Simulation summary

Ga4Ti5Hf (P4/m)
functional: r2SCAN
V/N: 16.7 Å^3/atom

GaInPAs (Cm)
functional: r2SCAN
V/N: 24.2 Å^3/atom

In3Y2LaSe6 (C2/c)
functional: PBEsol
V/N: 28.2 Å^3/atom

Al3Se2S (C2/m), ordered C2/m structure
functional: r2SCAN
V/N: 19.1 Å^3/atom

PbGe2Se3 (P21/m)
functional: PBEsol
V/N: 23.9 Å^3/atom

YGaAl2N4 (C2/m)
functional: SevenNet-0 (machine-learned potential)
V/N: 10.6 Å^3/atom

AgY5Se8 (I-4)
functional: r2SCAN
V/N: 23.7 Å^3/atom

AuAg2RbS2 (C2/m), C2/m ordering, 33% unlike pairs
functional: r2SCAN
V/N: 28.4 Å^3/atom

Ta5TiNb2 (Imm2)
functional: r2SCAN
V/N: 17.9 Å^3/atom

In2CuSbSe2 (I-4m2)
functional: PBEsol0
V/N: 27.0 Å^3/atom

WHfCSi (R3m), at a pressure of 5 GPa
functional: PBEsol
V/N: 13.7 Å^3/atom

TaMg2N3 (C2/c), under uniaxial strain of +0.75% in the [010] direction
functional: mBEEF
V/N: 12.1 Å^3/atom

W2V5 (R-3m)
functional: HSE06
V/N: 13.8 Å^3/atom

Al5Pt2Ti (P2/m)
functional: LDA
V/N: 14.7 Å^3/atom

GaNiTi4N2 (P-6m2)
functional: PBEsol
V/N: 12.1 Å^3/atom

BaRhO6I (P312)
functional: r²SCAN+rVV10
V/N: 15.1 Å^3/atom

Li2CdSiS2Se2 (Pm)
functional: SevenNet-l3i5 (machine-learned potential)
V/N: 22.9 Å^3/atom

TaAg3SSe3 (R3m), (11-20) biaxial strain, ε = +2%
functional: PBEsol
V/N: 28.5 Å^3/atom

GaInSSe (Pmn2_1), (001) biaxial strain, ε = +2%
functional: LDA
remark: doubtful: it relaxed to a cell whose proportions differ from the given one's by over 8%
V/N: 22.7 Å^3/atom

In3Pt2 (P-3m1)
functional: HSE12s
V/N: 20.0 Å^3/atom

Zn2CsI5 (C2)
functional: SevenNet-l3i5 (machine-learned potential)
V/N: 46.5 Å^3/atom

ferrotapiolite (Ta2FeO6)
functional: r2SCAN
V/N: 11.6 Å^3/atom
measured: volume 11.52 Å³/atom (diffraction)

Pd5YSe (P4/mmm)
functional: MACE-MPA-0 (machine-learned potential)
V/N: 17.8 Å^3/atom

Ga4Hg3PdBa2 (P-4m2)
functional: r²SCAN+SOC
V/N: 24.0 Å^3/atom